- SrSi2-type BaSi2, +0.5% [001] uniaxial strain: SevenNet-l3i5 (machine-learned potential) atomic volume 25.9 Å3/atom [measured: unstrained BaSi2 (P-3m1): volume = 25.20 Å³/atom (diffraction)]
- Ti4NiPd in #123: r2SCAN+rVV10 atomic volume 15.1 Å3/atom
- MgHg2Te3 in #44, under an applied pressure of 4 GPa: PBEsol+D3(BJ) (remark: doubtful: it relaxed to a cell whose proportions differ from the given one's by over 8%) atomic volume 30.7 Å3/atom
- Mg3SiO in #221: r2SCAN0 atomic volume 14.4 Å3/atom
- Cu2SnSb in #187: GGA-PBEsol atomic volume 18.6 Å3/atom
- Nb3Co2In3 in P-62m: PET-OMat-S (machine-learned potential) atomic volume 17.5 Å3/atom
- LuScTi4Co6 in I4/mmm, at 5 GPa: r²SCAN atomic volume 13.9 Å3/atom
- Mg2CuGaTe4 in #121: GGA-PBEsol atomic volume 30.0 Å3/atom
- TeO2 in #15: r2SCAN+D3(BJ) atomic volume 15.3 Å3/atom [measured: TeO2 (P41212): volume = 14.70 Å³/atom (diffraction)]
- Sr2LaTaO6 in C2/m: HSE06 atomic volume 15.1 Å3/atom
- MgB2GeN4 in #121, under an applied pressure of 4 GPa: GGA-PBEsol atomic volume 8.3 Å3/atom
- delta′-Ti2N in I41/amd: GGA-PBEsol atomic volume 12.3 Å3/atom [measured: volume = 12.58 Å³/atom (diffraction)]
- SnTe in #186: rVV10 atomic volume 35.5 Å3/atom [measured: SnTe (Fm-3m): volume = 31.45 Å³/atom (diffraction)]
- Ca2SF2 in #164: SCAN+rVV10 atomic volume 17.1 Å3/atom
- RhNiAg4 in #47: GGA-PBEsol atomic volume 15.1 Å3/atom
- PbHg2ZnTe4 in #25: rVV10 atomic volume 37.6 Å3/atom